First-principles data

When TmP [Fm-3m] is calculated with r²SCAN (remark: 4f moments left out), the magnetic moment per atom is 0.00 μ_B/atom. We ran HSE on AgZnGaTe$_3$ [C222$_1$, orthorhombic] and found that its calculated band gap is 1.39 eV. We ran HSE on Ba3CoO5 [Pnma] and found that its calculated band gap is 2.06 eV. We ran HSE on LiNbO3-type MgSnO$_3$ and found that its n-type Fermi surface complexity factor N$_v$*K* from HSE06 is 1, its minimum eigenvalue of the electron effective mass tensor at the HSE06 level is 0.32 m_e, its largest principal electron effective mass (HSE06) is 0.33 m_e, its assured Fermi surface complexity factor for electrons from HSE06 is 1, its assured m*$_{DOS}$,e (HSE06) is 0.32 m_e and its minimum direct CB1–CB2 splitting near the CBM (HSE06, up to 5 eV) is 4.05 eV. We ran r²SCAN on Li$_2$TaNbO$_6$(01-12) surface [R3, rhombohedral] and found that its E$_{surf}$ is 0.97 J m⁻². We ran r²SCAN on Li$_2$AgIn$_2$ [R-3m, rhombohedral] and found that its average volume per atom is 18.7 Å³ per atom. When Vac$_{N}$[0] in Hf$_4$GaN$_2$ [Cmcm, orthorhombic] is calculated with r²SCAN, the ΔM$_{tot}$ per vacancy is 0.00 Bohr magnetons. We ran r²SCAN on Zr$_2$Zn$_3$Ga [Fmmm, orthorhombic] and found that its E$_{form}$ is -0.47 eV per atom. When Ag$_{24}$P$_{36}$H [C2/m, monoclinic] is calculated with r²SCAN, the mass density is 5.20 g/cm³ and the E$_{coh}$ is 3.17 eV per atom. When Tb$_2$PbTe [I4$_1$/amd, tetragonal] is calculated with r²SCAN+rVV10, the mass density is 9.05 g/cm³, the energy relative to the most stable decomposition products is -24 meV atom⁻¹ and the N(E$_F$) is 0.15 per eV per atom. We ran HSE on K$_2$Ni(NO$_3$)$_4$ [Cc, monoclinic] and found that its calculated lowest direct bandgap is 4.93 eV. We ran r²SCAN on Cs$_2$SrI$_4$ [I4/mmm, tetragonal] and found that its shear modulus μ is 5 GPa and its Young modulus is 12 GPa. We ran r²SCAN+rVV10 on CaSc$_2$Te$_4$ [P2/m, monoclinic] and found that its E$_{form}$ is -1.56 eV per atom. When the (116) surface of PrPd2Si2 [I4/mmm] is calculated with r²SCAN, the work function φ is 3.84 eV. When 1T-TaTe$_2$ [P-3m1, trigonal] (treated as non-magnetic) is calculated with r²SCAN+D4, the E$_{form}$ is -0.40 eV per atom. We ran r²SCAN on Mg$_2$Mn$_2$Nb$_2$O$_9$ [P-3c1, trigonal] and found that its average volume per atom is 11.2 Å³ per atom. When zincblende MgS is calculated with r²SCAN+rVV10, the E$_{ST}$(h⁺) is 0.20 eV and the self-trapped hole level depth is 0.81 eV. When Bi$_3$Cd$_5$O$_{12}$ [P-62m, hexagonal] is calculated with r²SCAN, the mass density is 8.54 g/cm³, the energy relative to the most stable decomposition products is 49 meV atom⁻¹, the E$_{coh}$ is 3.41 eV per atom and the N(E$_F$) is 0.10 per eV per atom. When Mo$_3$Al$_2$C [P4$_1$32, cubic] is calculated with r²SCAN, the energy cost of the most favourable interchange of two atoms of different species is 0.67 eV. We ran r²SCAN on DyCrO$_3$ [Pnma, orthorhombic] and found that its shear modulus μ is 107 GPa and its Young modulus is 274 GPa. When CdHf$_2$N$_3$(203) surface [Pnma, orthorhombic] is calculated with r²SCAN, the work function φ is 2.94 eV. We ran the study of a defect (r²SCAN+rVV10, against HSE06's band edges) on Li$_{i}$ in Sc$_2$Te$_3$ [Fddd, orthorhombic] and found that its ΔE$_f$ of the defect at midgap under optimal growth conditions for its formation is -0.15 eV and its interstitial E$_f$ at E$_F$ = E$_g$/2 (elemental chemical potential) is -1.50 eV. We ran r²SCAN on Pr$_3$Si$_2$ [P4/mbm, tetragonal] and found that its mass density is 5.84 g/cm³, its energy relative to the most stable decomposition products is 0 meV atom⁻¹ and its N(E$_F$) is 0.70 per eV per atom. Experimentally, it has a density of 6.044 g/cm³ (X-ray). When Fe2CoGe [Pmmn] is calculated with r²SCAN, the magnetic moment per atom is 1.75 μ_B/atom. Experiment gives Fe2CoGe (F-43m) a saturation moment per atom of 1.35 μB (polycrystal, 5 K, SQUID magnetometry at 5 T). When Y$_5$Ga$_3$ [P6$_3$/mcm, hexagonal] is calculated with r²SCAN+rVV10, the maximum atomic magnetic moment μ$_{max}$ is 0.08 Bohr magnetons, the magnetization is 0.05 T and the abs((N_↑ − N_↓)/(N_↑ + N_↓)) at E$_F$ is 2 %. When the (010) surface plane of suolunite (Ca$_2$Si$_2$O$_5$(OH)$_2$·H$_2$O) is calculated with r²SCAN, the E$_{surf}$ is 0.84 J m⁻². When Pd4S [P-421c] is calculated with RPBE (remark: on (112)), the double-layer capacitance (RPBE) is 14.3 μF/cm² and the E$_{pzc}$ from RPBE is 0.18 V. We ran r²SCAN on AgZnGaSe$_3$(112) surface [Cm, monoclinic] and found that its E$_{surf}$ is 0.37 J m⁻². We ran evGW0 on Sr$_8$Cr$_7$O$_{28}$(SeO$_4$) [P1, triclinic] and found that its calculated band gap is 5.89 eV. We ran r²SCAN on NdPt$_3$Ga$_2$ [P6/mmm, hexagonal] (remark: 4f moments left out) and found that its magnetic moment per atom is 0.00 μ_B/atom. We ran r²SCAN+rVV10 on Ge$_2$Te$_3$ [R-3m, rhombohedral] and found that its mass density is 6.36 g/cm³, its energy relative to the most stable decomposition products is 47 meV atom⁻¹, its E$_{coh}$ is 3.13 eV per atom and its N(E$_F$) is 0.52 per eV per atom. When RbLaCdS3 [Cmcm] is calculated with r²SCAN+rVV10, the magnetic moment per atom is 0.00 μ_B/atom.